DFT results

At the DFT-LDA level, Al2S2Se2Zn [Cmm2, No. 35] shows a bulk modulus of 56 GPa. According to GGA-PBEsol, BaSrHf2O6 [P4/mmm] (+3% biaxial strain in the (110) plane, other dimensions held) has a theoretical band gap of 3.31 eV. Experimentally, unstrained FRb (Fm-3m) has a volume of 22.43 Å³/atom (diffraction). According to DFT-LDA, FRb [Fm-3m, No. 225] (-1% uniaxial strain along [110]) has a volume of 20.4 Å³/atom. At the GGA-PBEsol level, CoNi2Ru3Si3 [I-4m2, No. 119] shows a density of states within about 0.2 eV of the Fermi level of 1.088 states/eV per atom, a spin polarisation near the Fermi level of -17.80 % and a largest spin moment on one atom of 0.862 μB. At the PET-OMat-S (machine-learned potential) level, MgGdCo4 [F-43m] (remark: not the ground state) shows a bulk modulus of 105 GPa. According to PBE+U, Na4SbCoO5 [Cmcm] has a net magnetic moment of 0.30 μB/atom. According to GGA-PBE, CoAg2Cu [Pmm2] has a net magnetic moment of 0.40 μB/atom. According to GGA-PBE, O5TiW [Pm, No. 6] has a volume of 13.3 Å³/atom. At the PBE+D3(BJ) level, WMo3S4Se4 [P3m1] (+1.8% shear strain between [11-20] and [1-100]) shows a theoretical smallest direct gap of 0.594 eV. According to GGA-PBEsol, La2FeAlO6 [P4/mmm] (at 4 GPa) has a density of states within about 0.2 eV of the Fermi level of 0.251 states/eV per atom and a spin polarisation near the Fermi level of -57.80 %. At the PET-OMat-S (machine-learned potential) level, Cr2As [P4/nmm] (+2% biaxial strain in the (001) plane) shows an energy relative to the unstrained cell of 6.158 meV/atom and a mean in-plane stress, positive in tension of 2.774 GPa. At the r²SCAN level, AlCdScTe4 [I-4, No. 82] shows a hole mass (harmonic mean over directions) of 1.113 m_e. In experiments on unstrained BO4P (I-4), the volume is 10.38 Å³/atom (diffraction). According to PBE+D3(BJ), cristobalite-type BO4P [I-4, No. 82] (-3% biaxial strain in the (001) plane) has a volume of 10.2 Å³/atom. At the GGA-PBEsol level, SnGe [P63mc] shows a formation energy of 0.04 eV/atom. According to GGA-PBEsol, CdSb-type SbZn (at 8 GPa) has a longest distance from Sb to its first shell of neighbours of 2.784 Å and a change in volume of -10.48 %. According to vdW-DF-cx, Sn4S2Se3Te3 [P3m1] (remark: doubtful: it relaxed to a cell whose proportions differ from the given one's by over 8%) has a formation energy of -0.32 eV/atom. At the rev-vdW-DF2 level, α-MnS [Fm-3m, No. 225] (-2.4% biaxial strain in the (001) plane) (remark: not the ground state) shows a net magnetic moment of 2.07 μB/atom. According to GW (G0W0@PBE), AlAs2Ga [P3m1, No. 156] has a theoretical smallest direct gap of 1.777 eV. According to GFN1-xTB (tight binding), C5Si4Ti [R3m, No. 160] has a bulk modulus of 192 GPa. According to WC, Cu2LaSi2 [I4/mmm, No. 139] has a density of states within about 0.2 eV of the Fermi level of 0.283 states/eV per atom. According to SevenNet-l3i5 (machine-learned potential), Mg2CdPAs [P3m1] (-1.2% biaxial strain in the (0001) plane) has a lowest optical phonon at the zone centre (negative if imaginary) of 91.43 cm⁻¹. According to HSE06@PBE, NaBiSSe [I41md] (remark: doubtful: the k-points may have missed a band edge, or a crossing of bands) has a theoretical band gap of 1.11 eV. Measurements on ZnSe (F-43m) find a shear modulus of 29.1 GPa and a Young's modulus of 70.9 GPa. At the GGA-PBEsol level, ZnSe [P42/mnm] shows a shear modulus (Hill average) of 18.69 GPa, a Young's modulus (Hill average) of 50.73 GPa, an elastic constant C11 of 71.16 GPa, an elastic constant C12 of 51.49 GPa and an elastic constant C13 of 45.58 GPa. At the vdW-DF level, MgO3Zn2 [Imm2, No. 44] (+2% uniaxial strain along [010]) shows a mean electron effective mass of 0.25 m_e. When unstrained Al2Cu (Al2Cu type, I4/mcm) is measured, the band gap is 0 eV (a metal, no gap). According to GGA-PBEsol, Al2Cu [I4/mmm, No. 139] (-1.2% biaxial strain in the (001) plane) has a theoretical band gap of 0.00 eV. At the PET-OMAD-S (machine-learned potential) level, AsInNSc [P3m1, No. 156] shows a volume of 20.1 Å³/atom. According to GGA-PBE, Hf4ZrNbN6 [P3m1] (+1.5% biaxial strain in the (0001) plane) has a theoretical band gap of 0.00 eV. According to PET-OMat-S+D3(BJ) (machine-learned potential), In2S3Sb2Te3 [Cm, No. 8] has a volume of 27.0 Å³/atom. At the GGA-PBEsol level, Al2CoPt [Fm-3m, No. 225] shows a density of states within about 0.2 eV of the Fermi level of 0.380 states/eV per atom, a mean Fermi velocity of 5.431 10⁵ m/s, a spin polarisation near the Fermi level of -6.28 % and a largest spin moment on one atom of 0.941 μB. At the GGA-PBE level, SnSi3O8 [C2/m] (remark: doubtful: it includes the strain energy of another functional's geometry) shows a formation energy of -2.26 eV/atom. According to GGA-PBE, AgLiClBr [P3m1] (+3% biaxial strain in the (10-10) plane, other dimensions held) (remark: doubtful; without LO-TO splitting) has a highest zone-center phonon frequency of 240 cm-1. According to MACE-MPA-0 (machine-learned potential), CuMg5O6 [Cmmm, No. 65] has a formation energy of -2.45 eV/atom.